MgSc2B6 (P6/mmm) was studied in LDA, where its formation energy from the elements equals -0.67 eV per atom. Within vdW-DF2, GeO2 (I-4) is found to have an atomic volume of 18.1 Å³/atom. When GeO2 (P42/mnm) is measured, the volume is 9.26 Å³/atom (diffraction).